NiPtSi2, slab model of the (010) surface, around 12 Å in thickness, indices relative to the ordered structure's axes
functional: PBE
computed band-gap energy: 0.00 eV

monoclinic HfO2 [P21/c], (010) surface, 10.4 Å film
functional: PBE
computed band-gap energy: 1.79 eV
expt.: bulk HfO2 (monoclinic, P21/c): band gap = 5.54 eV (single crystal, optical measurement quoted from earlier work)